DFT results

We ran PBEsol on ordered SnTe0.75Se0.25 (C2) (remark: without LO-TO splitting) and found that its highest-frequency Γ mode without LO–TO splitting is 108 cm⁻¹.
We ran PBEsol on SrCuO6I (P312) (remark: without LO-TO splitting) and found that its highest-frequency Γ mode without LO–TO splitting is 680 cm⁻¹.
We ran r²SCAN on In2BC2 (I4/mmm) (remark: without LO-TO splitting) and found that its highest-frequency Γ mode without LO–TO splitting is 1499 cm⁻¹.
We ran r²SCAN+D3(BJ) on GeSSe (Pmn21) (remark: without LO-TO splitting) and found that its highest-frequency Γ mode without LO–TO splitting is 369 cm⁻¹.
When Mg3ZnSeTe3 (Cm) (biaxially strained by +0.75% in the (100) plane) is calculated with r²SCAN (remark: without LO-TO splitting), the highest-frequency Γ mode without LO–TO splitting is 287 cm⁻¹.
We ran SevenNet-0 (machine-learned potential) on K2TlCl3 (Immm) (biaxially strained by +0.5% in the (100) plane) (remark: without LO-TO splitting) and found that its highest-frequency Γ mode without LO–TO splitting is 131 cm⁻¹.
We ran HSE06+D3(BJ) on As2Se3 (C2/m) (remark: without LO-TO splitting) and found that its highest-frequency Γ mode without LO–TO splitting is 262 cm⁻¹.
When Pb4CGe3 (P-4m2) (+3% biaxial strain in the (001) plane) is calculated with PBEsol (remark: without LO-TO splitting), the highest-frequency Γ mode without LO–TO splitting is 343 cm⁻¹.
When Ba2PdO4 (Cmmm) is calculated with SevenNet-l3i5 (machine-learned potential) (remark: without LO-TO splitting), the highest-frequency Γ mode without LO–TO splitting is 445 cm⁻¹.
We ran HSE06 on orthorhombic SrCuO2 (P = 5 GPa) (remark: without LO-TO splitting) and found that its highest-frequency Γ mode without LO–TO splitting is 600 cm⁻¹. As measured, SrCuO2 (Cmcm) at ambient pressure has a highest zone-centre phonon of 580 cm⁻¹ (single crystal, polarized far-infrared reflectivity fit).
We ran SevenNet-l3i5 (machine-learned potential) on RuRhNiAl3 (P4mm) (remark: without LO-TO splitting) and found that its highest-frequency Γ mode without LO–TO splitting is 362 cm⁻¹.
When Cd4Zn2Se2Te3S (P1) (+2% biaxial strain in the (100) plane, other dimensions held) is calculated with r²SCAN (remark: without LO-TO splitting), the highest-frequency Γ mode without LO–TO splitting is 259 cm⁻¹.
We ran PET-MAD-S 1.6 (machine-learned potential) on KClF2 (P63/mmc) (remark: without LO-TO splitting) and found that its highest-frequency Γ mode without LO–TO splitting is 510 cm⁻¹.
When CsHO (Cmc21) (keeping the FrHO lattice) is calculated with PBEsol (remark: without LO-TO splitting), the highest-frequency Γ mode without LO–TO splitting is 3365 cm⁻¹.
When Ti3In (I4/mmm) (ε = +2% along [001], all other strain components zero) is calculated with r²SCAN (remark: without LO-TO splitting), the highest-frequency Γ mode without LO–TO splitting is 268 cm⁻¹.
When Si2S3O (C2) (+3% biaxial strain parallel to (010), zero out-of-plane strain) is calculated with HSE12s (remark: without LO-TO splitting), the highest-frequency Γ mode without LO–TO splitting is 989 cm⁻¹.
We ran MACE-MPA-0 (machine-learned potential) on SrNiRuGe2 (I-4m2) (biaxially strained by -3% in the (001) plane) (remark: without LO-TO splitting) and found that its highest-frequency Γ mode without LO–TO splitting is 239 cm⁻¹.
When Pt3Cu2 (R-3m) (P = 12 GPa) is calculated with r²SCAN (remark: without LO-TO splitting), the highest-frequency Γ mode without LO–TO splitting is 271 cm⁻¹.
When Na3Cd2Cl7 (I4/mmm) is calculated with SevenNet-0 (machine-learned potential) (remark: without LO-TO splitting), the highest-frequency Γ mode without LO–TO splitting is 263 cm⁻¹.
We ran r²SCAN on Al3B3As4Sb2 (P3m1) (biaxially strained by -1.5% in the (0001) plane) (remark: without LO-TO splitting) and found that its highest-frequency Γ mode without LO–TO splitting is 620 cm⁻¹.
We ran PET-OMAD-S (machine-learned potential) on Ba3Cd3SbAs2H3 (R3) (remark: without LO-TO splitting) and found that its highest-frequency Γ mode without LO–TO splitting is 1043 cm⁻¹.
When Nb2Ti2GeSi (P4mm) is calculated with r²SCAN (remark: without LO-TO splitting), the highest-frequency Γ mode without LO–TO splitting is 404 cm⁻¹.
We ran r²SCAN on B3PAsSb (P3m1) (remark: without LO-TO splitting) and found that its highest-frequency Γ mode without LO–TO splitting is 780 cm⁻¹.
When Hf4IrAu (P4/mmm) (+1% uniaxial strain parallel to [001]) is calculated with PBEsol (remark: without LO-TO splitting), the highest-frequency Γ mode without LO–TO splitting is 174 cm⁻¹.